| Compound | Space group | expt. | Theory | Remark | E_f [eV per atom] |
|---|---|---|---|---|---|
| Sc2ZrN3 | Immm | - | LAK | doubtful: it includes the strain energy of another functional's geometry | -2.05 |
| Al₃Co₄Si | Im3̄m | - | DFT-HSE06 | doubtful | -0.50 |
| Al₂CuLiSe₄ | I4̄ | - | rev-vdW-DF2 | - | -0.86 |
| Zn3SSe2 | Cmc21 | - | DFT-PBEsol | - | -0.72 |
| AlIn₂Ga₂N₅ | R3̄m | - | DFT-PBEsol | - | -0.17 |
| ordered Ga₁.₅Al₀.₅O₃ | R3̄ | - | DFT-PBEsol | - | -2.18 |
| Zn₂AgBa | R3̄m | - | DFT-PBEsol | - | -0.18 |
| antimony triselenide | P2₁/m | Sb2Se3 (Pnma): formation enthalpy = -128 kJ/mol (at 298.15 K, by direct synthesis calorimetry) | r²SCAN+rVV10 | doubtful: it relaxed to a cell whose proportions differ from the given one's by over 8% | -0.24 |